GW (G₀W₀@PBE) run on InAlO3 [Cm] finished: calculated band gap E_g = 3.60 eV
r²SCAN run on ruthenium diboride [Pmmn] finished: enthalpy of formation = -0.31 eV atom⁻¹
PET-OMAD-S (machine-learned potential) run on GeSi5 [P3m1], at 3 GPa finished: lowest zone-centre optic mode frequency (negative when imaginary) = 72.91 cm-1
PET-OMat-S+D3(BJ) (machine-learned potential) run on ordered LiCl0.75Br0.25 [C2/m], under biaxial strain of +1.2% in the (010) plane finished: strain energy = 1.086 meV atom⁻¹, ⟨σ_∥⟩ (tension positive) = 0.860 GPa
WC run on titanium orthosilicate [Cmmm] finished: cell volume per atom = 9.2 Å^3/atom
HSE06@PBE run on lithium metaniobate [C2/m] finished: calculated band gap E_g = 5.61 eV; vs lab value: LiNbO3 (R3c): optical gap 3.8 eV (single crystal, approximate, absorption edge at 330 nm)
GGA-PBE run on V2CO [R-3m], -4.5% biaxial strain in (0001), no Poisson relaxation finished: mean density of states in a window of roughly ±0.2 eV centred on E_F = 0.535 states/eV per atom, ⟨v_F⟩ = 4.070 10⁵ m/s, strain energy = 78.24 meV atom⁻¹, ⟨σ_∥⟩ (tension positive) = -32.90 GPa
DFT-LDA run on rock-salt calcium monotelluride finished: cell volume per atom = 30.0 Å^3/atom; vs lab value: volume 31.93 Å³/atom (diffraction)
GGA-PBE run on gallium monophosphide finished: calculated smallest direct gap = 1.587 eV; vs lab value: smallest direct gap 2.9 eV (sphalerite)
GW (G₀W₀@PBE) run on gallium monoarsenide finished: calculated band gap E_g = 0.95 eV; vs lab value: band gap 1.4 eV (300 K)
GGA-PBEsol run on AlPdAg2 [F-43m] finished: mass density = 9.370 g/cm³, mean nearest-neighbour (NN) spacing = 2.719 angstrom, length of lattice vector a = 6.278 angstrom, mean Ag-site bond distance (CN = 8) = 2.719 angstrom
PET-OMAD-S (machine-learned potential) run on ordered Sn0.5Ge0.25Si0.25 [P-4m2] finished: cell volume per atom = 27.7 Å^3/atom
r²SCAN run on Zr3TiO6Te2 [Pm], on the lattice of Zr3TiO6Se2 (remark: doubtful: the gap is so narrow that the bands may be crossed or inverted) finished: calculated band gap E_g = 0.12 eV
r2SCAN+D3(BJ)-ATM run on VTi2HfO8 [Pm], under uniaxial strain of +2.4% in the [100] direction finished: net spin moment = 0.08 Bohr magnetons per atom
DFT-LDA run on WC-type NbN [P-6m2], at 10 GPa finished: cell volume per atom = 10.2 Å^3/atom; vs lab value: NbN (P-6m2) at ambient pressure: volume 10.44 Å³/atom (diffraction)
MACE-MPA-0 (machine-learned potential) run on antiperovskite MgCNi3, under uniaxial strain of -1.6% in the [001] direction finished: cell volume per atom = 11.0 Å^3/atom